Simulation summary

rhombohedral Al4Co (R-3m) by HSE (remark: doubtful: the run may have ended in a false, metastable or unconverged electronic or spin state) -> volume 14.8 Å³/atom
hexagonal PtCaP (P6_3/mmc) by GGA-PBEsol -> volume 19.6 Å³/atom
LaLu2NO2 (P-3m1) by MACE-MPA-0 (machine-learned potential) -> volume 14.2 Å³/atom
tetragonal ordered Ba0.5Sr0.5O (P4/mmm) by GGA-PBEsol -> volume 18.9 Å³/atom
monoclinic SnCdAg2Se4 (Pm) by HSE -> volume 28.9 Å³/atom
orthorhombic LiKO (Cmce) by Hartree-Fock -> volume 15.0 Å³/atom
tetragonal ordered Sr0.8Ba0.2S (I4/mmm) by HSE -> volume 28.7 Å³/atom
AlB2-type HfB2, (10-10) plane strained biaxially by +1.5% by GGA-PBEsol -> volume 10.0 Å³/atom; vs measured: unstrained HfB2 (P6/mmm): volume = 9.90 Å³/atom (diffraction)
trigonal In4NP2Bi (P3m1) by DFT-LDA -> volume 24.6 Å³/atom
rhombohedral AlBAsSb (R3m) by GGA-PBEsol (remark: doubtful: the cell's symmetry or starting geometry may have kept it from a lower structure) -> volume 20.6 Å³/atom
monoclinic TiAg4TeS3 (Cm) by PET-OMat-S (machine-learned potential) -> volume 24.3 Å³/atom
orthorhombic ZnHgMg2Te4 (Pmm2) by r²SCAN+D3(BJ) -> volume 32.2 Å³/atom